Simulation summary

Calculations on LiAgPtF6 (P-31c) with r2SCAN meta-GGA yield a cell volume per atom of 14 Å³/atom.

With r2SCAN+rVV10, we obtain for C4H6AgN3O3S (P-1) a cell volume per atom of 10 Å³/atom. Measurements on it find a volume of 11.33 Å³/atom (296 K, diffraction).

With r2SCAN meta-GGA, we obtain for In3AlF6 (Immm) a cell volume per atom of 18 Å³/atom.

Calculations on K3Ce2DySe6 (C2/m) with r2SCAN+rVV10 yield a cell volume per atom of 30 Å³/atom.

Calculations on Nb5ZnSb2 (I4/mcm) with r2SCAN meta-GGA yield a cell volume per atom of 18 Å³/atom.

With r2SCAN meta-GGA, we obtain for NbRh4In3 (I4/mmm) a cell volume per atom of 16 Å³/atom.

With r2SCAN+rVV10, we obtain for InSe (indium monoselenide) (I4/mcm) a cell volume per atom of 27 Å³/atom.

With r2SCAN+rVV10, we obtain for RbCrP2Se3S4 (C2) a cell volume per atom of 26 Å³/atom.

Calculations on Rb3K(TeO3)2 (P-3m1) with r2SCAN meta-GGA yield a cell volume per atom of 22 Å³/atom.

With r2SCAN+U+rVV10, we obtain for KMoCl6 (Cm) a cell volume per atom of 28 Å³/atom.

Calculations on PaCm4O10 (I4/mmm) with r2SCAN meta-GGA yield a cell volume per atom of 13 Å³/atom.

Calculations on TiNb6Mo3 (P21/m) with r2SCAN meta-GGA yield a cell volume per atom of 17 Å³/atom.

Calculations on C13H14N2O (P-1) with r2SCAN+rVV10 yield a cell volume per atom of 9 Å³/atom.

With r2SCAN+rVV10, we obtain for Rb2HgPaCl6 (R3) a cell volume per atom of 39 Å³/atom.

Calculations on Tl3CeMn2Se6 (C2/m) with r2SCAN+rVV10 yield a cell volume per atom of 26 Å³/atom.

Calculations on ScZrCoGe2 (C2/m) with r2SCAN meta-GGA yield a cell volume per atom of 17 Å³/atom.

With r2SCAN meta-GGA, we obtain for In12GaSn3 (P4/mmm) a cell volume per atom of 26 Å³/atom.

Calculations on Sr8P5Se (I-4) with r2SCAN+rVV10 yield a cell volume per atom of 28 Å³/atom.

Calculations on Ba3In8Bi3 (Immm) with r2SCAN+rVV10 yield a cell volume per atom of 31 Å³/atom.

With r2SCAN+rVV10, we obtain for SrSe3 (P21) a cell volume per atom of 29 Å³/atom.

With r2SCAN+rVV10, we obtain for La4InBiN (Cmcm) a cell volume per atom of 30 Å³/atom.

Calculations on ScMgZr2 (P4/mmm) with r2SCAN meta-GGA yield a cell volume per atom of 23 Å³/atom.

Calculations on V2Ni9Ga (P4/mmm) with r2SCAN meta-GGA yield a cell volume per atom of 11 Å³/atom.

With r2SCAN meta-GGA, we obtain for La2Pd3Sn4Ge (P-4m2) a cell volume per atom of 23 Å³/atom.

Calculations on KCdGeP2 (P-1) with r2SCAN+rVV10 yield a cell volume per atom of 24 Å³/atom.

Calculations on NiAgAl2 (P4/mmm) with r2SCAN meta-GGA yield a cell volume per atom of 14 Å³/atom.

With r2SCAN meta-GGA, we obtain for TaCu2Zn (P4mm) a cell volume per atom of 14 Å³/atom.

With r2SCAN+rVV10, we obtain for Rb2NpI2Br4 (C2/m) a cell volume per atom of 38 Å³/atom.

Calculations on Sc6Ir2Ga (Immm) with r2SCAN meta-GGA yield a cell volume per atom of 21 Å³/atom.

Calculations on LiY3S4 (Pm-3m) with r2SCAN meta-GGA yield a cell volume per atom of 21 Å³/atom.

With r2SCAN meta-GGA, we obtain for Sc6CoCu (I4/mmm) a cell volume per atom of 21 Å³/atom.

With r2SCAN+rVV10, we obtain for Sr3MgO (Pm-3m) a cell volume per atom of 29 Å³/atom.